When magnesium hexafluorotitanate [C2/m] is calculated with WC, the enthalpy of formation is -3.47 eV per atom.
When MgHfZnGa [Pmmm] (+2.25% biaxial strain in the (010) plane) is calculated with r²SCAN+SOC, the N(E) within ~0.2 eV of E$_{F}$ is 0.309 states/eV per atom, the mean magnitude of the group velocity on the Fermi surface is 6.518 10⁵ m/s, the energy difference ΔE with respect to the unstrained lattice is 9.566 meV atom⁻¹ and the mean in-plane stress σ$_{∥}$ (positive = tensile) is 3.774 GPa.
We ran r²SCAN+D3(BJ)-ATM on Al$_{5}$P$_{2}$As$_{3}$ [I$\bar{4}$m2] ((110) biaxial strain, ε = +1%) and found that its average high-frequency dielectric constant is 7.879 and its long-wavelength index of refraction (isotropic average) is 2.807.
When Li3Lu2ScPt3Pb3 [Imm2] is calculated with PBEsol, the enthalpy of formation is -0.73 eV per atom.
We ran HSE06 on Pd$_{4}$NbHf [Pmmm] and found that its N(E) within ~0.2 eV of E$_{F}$ is 0.292 states/eV per atom.
When Ba3HfSnPbO9 [P3m1] is calculated with mBJ, the conduction-band effective mass is 0.35 m_e.
When Zn$_{4}$PbSe$_{2}$Te$_{3}$ [R3m] (cell parameters taken from CdZn$_{4}$Se$_{2}$Te$_{3}$) is calculated with HSE06 (remark: without LO-TO splitting), the highest optical phonon frequency at Γ is 241 cm⁻¹.
When FeC$_{2}$N$_{2}$S$_{2}$ [P$\bar{1}$] is calculated with vdW-DF-C09, the largest local magnetic moment (spin contribution) is 1.857 Bohr magnetons. When FeC2N2S2 (C2/m) is measured, the ordered moment is 4.95 μB (for Fe, 10 K, neutron powder diffraction).
When AlGa$_{2}$InP$_{4}$ [P$\bar{4}$2m] is calculated with GFN1-xTB (tight binding), the volume per atom is 22.9 Å³/atom.
We ran PBEsol on GaLuO$_{3}$ [R$\bar{3}$c] and found that its enthalpy of formation is -2.68 eV per atom.
When BaSrSn2Te4 [P2/m] is calculated with PBEsol, the incompressibility is 39 GPa.
We ran r2SCAN on alpha-zinc diphosphide ((001) biaxial strain, ε = +1%) and found that its energy difference ΔE with respect to the unstrained lattice is 1.785 meV atom⁻¹ and its mean in-plane stress σ$_{∥}$ (positive = tensile) is 1.434 GPa.